Calculated properties

1. Li2In2SiS6 [Cc]: DFT (LDA) atomic volume 20.7 Å^3/atom [observed: volume = 21.87 Å³/atom (296 K, diffraction)]
2. gamma-tungsten oxide (W18O49): DFT-PBEsol atomic volume 13.2 Å^3/atom [observed: volume = 13.16 Å³/atom (diffraction)]
3. V2CAs MAX phase: vdW-DF-cx atomic volume 11.6 Å^3/atom
4. GaZrPd2 [No. 225]: BLYP atomic volume 17.7 Å^3/atom
5. marcasite-type RuSb2 [Pnnm]: r2SCANh atomic volume 21.2 Å^3/atom [observed: volume = 21.05 Å³/atom (diffraction)]
6. rhodochrosite (MnCO3): DFT-PBEsol atomic volume 10.0 Å^3/atom [observed: volume = 10.28 Å³/atom (diffraction)]
7. andradite garnet Fe2Ca3Si3O12: DFT-PBE atomic volume 11.3 Å^3/atom [observed: volume = 10.97 Å³/atom (293 K, diffraction)]
8. marcasite FeTe2: DFT-PBE atomic volume 21.3 Å^3/atom [observed: volume = 21.44 Å³/atom (diffraction)]
9. Ru2USi2 [No. 139]: revPBE atomic volume 16.7 Å^3/atom [observed: volume = 17.16 Å³/atom (diffraction)]
10. AgCs2SbCl6 double perovskite [No. 225]: r2SCAN0 atomic volume 30.6 Å^3/atom [observed: volume = 30.32 Å³/atom (213 K, diffraction)]
11. EuK2SiSe5 [No. 14]: LAK atomic volume 29.5 Å^3/atom [observed: volume = 28.44 Å³/atom (171 K, diffraction)]
12. olivine-type ZnTm2S4: DFT-PBE atomic volume 23.5 Å^3/atom [observed: volume = 23.21 Å³/atom (diffraction)]